We ran PBE on ordered Hf$_{0.5}$Zr$_{0.5}$O$_{2}$ (I$\bar{4}$m2, no. 119) (remark: without LO-TO splitting) and found that its highest optical phonon frequency at Γ is 617 1/cm.
We ran PBEsol on ordered Cd$_{0.5}$Hg$_{0.5}$Te (P3m1, no. 156) (remark: without LO-TO splitting) and found that its highest optical phonon frequency at Γ is 143 1/cm.
We ran PBEsol on B2 TaMo ([001]–[110] shear strain: +5.4%) (remark: without LO-TO splitting) and found that its highest optical phonon frequency at Γ is 238 1/cm.
We ran PBE on hexagonal lanthanum trichloride ((0001)-plane biaxial strain: -0.8%) (remark: without LO-TO splitting) and found that its highest optical phonon frequency at Γ is 243 1/cm. Measurements on unstrained LaCl3 (P63/m) find a highest zone-centre phonon of 217 cm⁻¹ (Raman scattering).
We ran LDA on rutile magnesium difluoride (P4$_{2}$/mnm, no. 136) (rutile-type starting structure) (remark: without LO-TO splitting) and found that its highest optical phonon frequency at Γ is 533 1/cm. In the lab, MgF2 (P42/mnm) shows a highest zone-centre phonon of 515 cm⁻¹ (polarized Raman scattering at room temperature).
We ran PBEsol on L10 NiZn (P4/mmm) (+1% biaxial strain in the (001) plane) (remark: without LO-TO splitting) and found that its highest optical phonon frequency at Γ is 279 1/cm.
We ran SevenNet-l3i5 (machine-learned potential) on Li$_{2}$Zn$_{2}$GaSb (Pm, no. 6) (remark: without LO-TO splitting) and found that its highest optical phonon frequency at Γ is 283 1/cm.
When InAlS$_{3}$ (P6$_{3}$/mmc, no. 194) (+1% strain applied along the [11$\bar{2}$0] axis) is calculated with PBEsol (remark: without LO-TO splitting), the highest optical phonon frequency at Γ is 446 1/cm.
We ran PBE on α-aluminum trihydride (remark: without LO-TO splitting) and found that its highest optical phonon frequency at Γ is 1983 1/cm.
When ordered ZnSe$_{0.5}$Te$_{0.5}$ (P3m1, no. 156) ((11$\bar{2}$0)-plane biaxial strain: +0.75%) is calculated with PBE (remark: without LO-TO splitting), the highest optical phonon frequency at Γ is 193 1/cm.
We ran PBEsol on GaAl$_{5}$N$_{6}$ (R3, no. 146) (constrained to the InAl$_{5}$N$_{6}$ lattice) (remark: without LO-TO splitting) and found that its highest optical phonon frequency at Γ is 668 1/cm.
We ran r2SCAN on Ga$_{3}$AsSb$_{2}$ (I$\bar{4}$m2, no. 119) (remark: without LO-TO splitting) and found that its highest optical phonon frequency at Γ is 248 1/cm.
When 2H-gallium monoarsenide (+3.6% strain applied along the [0001] axis) is calculated with Tersoff (force field) (remark: without LO-TO splitting), the highest optical phonon frequency at Γ is 342 1/cm. As measured, GaAs (P63mc) has a highest zone-centre phonon of 267 cm⁻¹ (nanostructure, Raman scattering at room temperature).
When GaAlInN$_{3}$ (P3m1, no. 156) is calculated with PBEsol (remark: without LO-TO splitting), the highest optical phonon frequency at Γ is 644 1/cm.
When ordered Si$_{0.5}$Ge$_{0.5}$ (Pmm2, no. 25) ((001)-plane biaxial strain: +0.8%) is calculated with GFN1-xTB (tight binding) (remark: without LO-TO splitting), the highest optical phonon frequency at Γ is 397 1/cm. Measurements on Si0.5Ge0.5 (diamond-type random alloy, Fd-3m) find a highest zone-centre phonon of 490 cm⁻¹ (film, 300 K, Raman scattering).
When CSi$_{2}$O$_{6}$ (C222, no. 21) is calculated with SevenNet-0 (machine-learned potential) (remark: without LO-TO splitting), the highest optical phonon frequency at Γ is 1222 1/cm.
When Ge$_{2}$Sc$_{2}$Te$_{5}$ (P$\bar{3}$m1, no. 164) is calculated with rVV10 (remark: without LO-TO splitting), the highest optical phonon frequency at Γ is 227 1/cm.
When MgGeN2 (P3m1) (+3% biaxial strain in the (0001) plane, other dimensions held) is calculated with RPBE (remark: without LO-TO splitting), the highest optical phonon frequency at Γ is 731 1/cm.
When In$_{3}$GaPSb$_{2}$As (Pmm2, no. 25) (-2% strain applied along the [001] axis) is calculated with PET-OMat-S (machine-learned potential) (remark: without LO-TO splitting), the highest optical phonon frequency at Γ is 287 1/cm.
When cadmoselite (cadmium(II) selenide) ((11$\bar{2}$0)-plane biaxial strain: -0.8%) is calculated with PET-OMAD-S (machine-learned potential) (remark: without LO-TO splitting), the highest optical phonon frequency at Γ is 187 1/cm.
We ran Stillinger-Weber (force field) on ordered Hg$_{0.5}$Zn$_{0.5}$S (P3m1, no. 156) (constrained to the HgZnSe$_{2}$ lattice) (remark: without LO-TO splitting) and found that its highest optical phonon frequency at Γ is 386 1/cm.
We ran SevenNet-l3i5 (machine-learned potential) on LuYO$_{3}$ (P3m1, no. 156) (remark: without LO-TO splitting) and found that its highest optical phonon frequency at Γ is 502 1/cm.
When SnSiGe2 (P-4m2) (+3.6% uniaxial strain along [001], other dimensions held) is calculated with PBE (remark: without LO-TO splitting), the highest optical phonon frequency at Γ is 342 1/cm.
When zircon-type yttrium vanadate is calculated with PBEsol (remark: without LO-TO splitting), the highest optical phonon frequency at Γ is 901 1/cm. Measurements on it find a highest zone-centre phonon of 891 cm⁻¹ (powder, FT-Raman).